Formula	Space group	Case	Method	Remark	Result	measured
Zr3FeCo4	Im-3m	-	r2SCAN	-	density 7.69 g/cm^3; decomposition energy (negative if stable) 117 meV/atom; cohesion energy 5.26 eV/atom; N(EF) 0.50 per eV per atom	-
V2MnBC2	Cmcm	no spin	PBE	-	B0 301 GPa	-
KDyS2	R-3m	-	rev-vdW-DF2	-	density 4.35 g/cm^3; decomposition energy (negative if stable) -181 meV/atom	-
LiBiO2	I4mm	-	r2SCAN	-	density 6.10 g/cm^3; decomposition energy (negative if stable) 114 meV/atom; cohesion energy 3.85 eV/atom	-
BaCa2P2	I4/mmm	-	HSE06	-	computed Eg 1.11 eV	-
monoclinic Cu2SiS3	-	-	HSE06, on the structure from r2SCAN+rVV10, of the electrons alone, at long wavelengths	-	n (HSE06) 2.594; Δn (HSE06) 0.038	-
Ti4Fe5Sb4	P-43m	-	r2SCAN	-	density 7.37 g/cm^3; decomposition energy (negative if stable) 69 meV/atom; cohesion energy 4.30 eV/atom; N(EF) 0.48 per eV per atom	-
rhombohedral lanthanum oxyfluoride	R-3m	-	vdW-DF3-opt2	-	computed Eg 4.17 eV	-
alpha-Na3Hg	-	-	PBE	-	heat of formation -0.15 eV/atom	Na3Hg (phase not stated): formation enthalpy = -11.1 kcal/mol
Zr2NbMoCl2	P4mm	-	rev-vdW-DF2	-	density 6.22 g/cm^3; decomposition energy (negative if stable) 232 meV/atom; N(EF) 0.90 per eV per atom	-
Rb3Cu8S6	C2/m	-	PBE	-	atomic volume 19.8 Å³ per atom	volume = 19.62 Å³/atom (diffraction)
NdHO	Pnma	-	HSE06	4f levels left out	computed Eg 4.17 eV	-
Mn2FeTaO6	R3	-	r2SCAN	-	atomic volume 11.1 Å³ per atom	-
Mn2PtTe3I2	P-3m1	-	r2SCAN+rVV10	-	density 6.93 g/cm^3; decomposition energy (negative if stable) 17 meV/atom; cohesion energy 3.52 eV/atom; N(EF) 0.15 per eV per atom	-
IrTeBr	P63mc	-	evGW0 from PBE	-	Eg^dir (evGW₀) 2.14 eV	-
LaLuSe3	Cmcm	-	r2SCANh	-	computed Eg 1.30 eV	-